crystal; space group; system; theory; remark; work function Φ [eV]; experimental value
Fe3Co3NiPd2; P31m; (10-10) surface, 7.7 Å film; DFT (PBEsol); -; 4.52; -
TaC; -; (001) slab, about 9 Å thick, with Ti for the outermost Ta; SCAN; -; 4.03; -
Pt3Pd2; C2/m; (100) surface, 4.0 Å film; DFT (PBEsol); -; 5.25; -
ordered Ta0.5Nb0.5As0.5P0.5; P3m1; (11-20) slab, 6.7 Å film; DFT (PBE); -; 4.39; -
YbSi; -; (001) slab, about 8 Å thick, with Sb for the outermost Si; DFT (PBEsol); doubtful; 3.05; -
GaCuTe2; R-3m; (11-20) slab, 6.0 Å film; DFT (PBE); -; 4.65; -
ordered Sn0.5Ge0.5; Pmma; (001) slab, 12.5 Å film, hydrogen-capped; RPBE; doubtful; 4.61; -
MnTe; P63/mmc; (11-20) slab, 4.1 Å film; DFT (PBEsol); not the ground state; 4.72; MnTe (P63mc): work function = 4.2 eV (film, UPS)